{"compound": "(100)-oriented CoPdP surface", "space_group": "P4/nmm", "system": "8.9 Å thick layer", "method": "r2SCAN", "E_vac − EF [eV]": 4.87}
{"compound": "(001)-oriented LaAuS2 surface", "space_group": "Pmma", "system": "17.3 Å thick layer", "method": "HISS", "computed smallest direct gap [eV]": 1.521}
{"compound": "(100)-oriented ordered Mg0.5Cd0.5S surface", "space_group": "P-4m2", "system": "10.2 Å thick layer", "method": "PBEsol", "computed VBM–CBM gap [eV]": 2.14}
{"compound": "roquesite (copper indium sulfide)", "system": "W_In defect, 1/10 substitution", "method": "r2SCAN", "unit-cell edge length a [angstrom]": 5.497, "cell length c [angstrom]": 11.13, "average bond length at the dopant site (4 nearest neighbors) [angstrom]": 2.312, "relative change in volume per atom [%]": -0.855}
{"compound": "WTi3Mo2C6", "space_group": "C2/m", "system": "neutral C vacancy (next to 2 Mo, 3 Ti and 1 W), 36-atom cell", "method": "r²SCAN+SOC", "mean density of states in a window of roughly ±0.4 eV centred on EF [states/eV per atom]": 0.339}
{"compound": "Sn4Ge4Se5Te3", "space_group": "Pm", "system": "sheet, 2 layers", "method": "r²SCAN+rVV10", "remark": "doubtful", "IP [eV]": 4.29}
{"compound": "RhPtPdSn", "space_group": "Pmmm", "system": "neutral Sn-on-Rh antisite, 32-atom cell", "method": "HSE03", "mean density of states in a window of roughly ±0.4 eV centred on EF [states/eV per atom]": 0.461}
{"compound": "MgSc2Br6", "space_group": "C2/m", "system": "sheet, 3 layers", "method": "HSE06+D3(BJ)", "E_vac − EF [eV]": 3.55}
{"compound": "La2Pt8NiPd", "space_group": "P-6m2", "method": "PET-OMat-S (machine-learned potential)", "incompressibility [GPa]": 166}
{"compound": "BaScB2O6", "space_group": "R-3", "method": "r2SCAN", "unit-cell edge length a [angstrom]": 5.187, "cell length c [angstrom]": 16.85}
{"compound": "(010)-oriented ordered In0.5Ga0.5P surface", "space_group": "Cm", "system": "8.0 Å thick layer", "method": "PBEsol+D3(BJ)", "remark": "doubtful: it includes the strain energy of another functional's geometry", "surface energy [J/m2]": 1.01}
{"compound": "V2IrCoGe2", "space_group": "Pm", "system": "Nb_V defect (site 2 of 8), 1/16 substitution", "method": "r²SCAN+SOC", "computed largest energy gap near the Fermi level [eV]": 0.553, "computed HOMO-LUMO gap [eV]": 0.553}
{"compound": "(101)-oriented Y5Sn3 surface", "space_group": "I4/mcm", "system": "13.5 Å thick layer", "method": "MS-B86bl", "E_vac − EF [eV]": 3.18}
{"compound": "magnesium metavanadate (MgV2O6)", "space_group": "C2/m", "method": "r2SCAN", "unit-cell edge length a [angstrom]": 9.758, "b-axis lattice constant [angstrom]": 3.443, "cell length c [angstrom]": 7.018, "measured": "a = 9.279, b = 3.502, c = 6.731 Å (powder, X-ray diffraction, on the paper's own axes)"}
{"compound": "MgV2Se4", "space_group": "C2/m", "method": "PET-OMat-S (machine-learned potential)", "lowest zone-center optical phonon frequency (negative if imaginary) [cm^-1]": 100.2}
{"compound": "(100)-oriented TaNb2Mo3 surface", "space_group": "Pmma", "system": "9.1 Å thick layer", "method": "HSE06", "remark": "doubtful: it includes the strain energy of another functional's geometry", "surface energy [J/m2]": 2.72}